formula  symmetry  system  method  result  measured
Ruddlesden-Popper Sr2TiO4  -  [110]–[001] shear strain: +3%  HSE06  theoretical bandgap 3.5 eV  Sr2TiO4 (I4/mmm): optical gap = 3.46 eV (from a Tauc plot for an indirect gap, at an unstated temperature, by diffuse reflectance, on a powder)
Cs2LuInI6  P4/mmm  -  r2SCAN  length of lattice vector a 6.234 Å; lattice constant c 12.69 Å; ρ_calc 4.435 g cm⁻³; average nearest-neighbor distance ⟨dNN⟩ 3.232 Å  -
Ga5AlN2As4  Cm  -1.5% uniaxial deformation along [001]  PBEsol  V/N 18 Å^3/atom  -
La2NiPtGa4Al8  I4/mmm  -  PBEsol  V/N 18 Å^3/atom  -